Calculated properties

When FeCoB₂ (Amm2, No. 38) (uniaxial strain ∥ [100]: -1%) is calculated with GGA-PBE, the volume is 7.9 Å³ per atom.
We ran PBE+D3(BJ) on BiVSe₄ (P6̄m2, No. 187) ((0001) plane strained biaxially by +1%) and found that its volume is 23.2 Å³ per atom.
When Ni3S2 (R32) is calculated with PET-OMAD-S (machine-learned potential), the volume is 12.8 Å³ per atom. When Ni3S2 (R32) is measured, the volume is 13.60 Å³/atom (diffraction).
When PtNi₃GeSi₃ (Pm, No. 6) (uniaxial strain ∥ [100]: +1%) is calculated with GGA-PBEsol, the volume is 13.0 Å³ per atom.